With LAK, we obtain for the (010) surface of HfTiO4 (P21/m) (7.3 Å film) an E$_{vac}$ − E$_{VBM}$ of 7.8 eV. Calculations on the γ-CuI (110) surface (d$_{slab}$ = 14.7 Å) with DFT (PBEsol) yield an E$_{vac}$ − E$_{VBM}$ of 4.7 eV. In experiments on CuI (F-43m), the ionisation energy is 5.2 eV. Calculations on the (11-20) surface of Si3C (P3m1) (6.7 Å film) with DFT (PBEsol) yield an E$_{vac}$ − E$_{VBM}$ of 4.7 eV. Calculations on the (11$\bar{2}$0) surface plane of Mg$_{2}$CdZnO$_{4}$ (magnesium cadmium zinc oxide) (P3m1) (d$_{slab}$ = 6.6 Å) with PBE+D3 yield an E$_{vac}$ − E$_{VBM}$ of 5.8 eV. With DFT (PBEsol), we obtain for the (110) surface of HfZrO4 (I41/a) (7.1 Å film) an E$_{vac}$ − E$_{VBM}$ of 5.8 eV. Calculations on the (100) surface plane of Ag$_{2}$S (silver sulfide) (P4$_{3}$2$_{1}$2) (d$_{slab}$ = 4.5 Å) with r2SCAN meta-GGA yield an E$_{vac}$ − E$_{VBM}$ of 5.1 eV. With DFT-LDA, we obtain for a sheet of γ-GaSe (R3m) (1 layer) an E$_{vac}$ − E$_{VBM}$ of 6.1 eV. As measured, GaSe (phase not stated) has an ionisation energy of 5.4 eV. Calculations on the (001) surface of TiO2 (Pnma) (9.0 Å film) with DFT (PBEsol) yield an E$_{vac}$ − E$_{VBM}$ of 6.7 eV. In experiments on TiO2 (P42/mnm), the ionisation energy is 7.36 eV (single crystal, (001) face, photoelectron spectroscopy).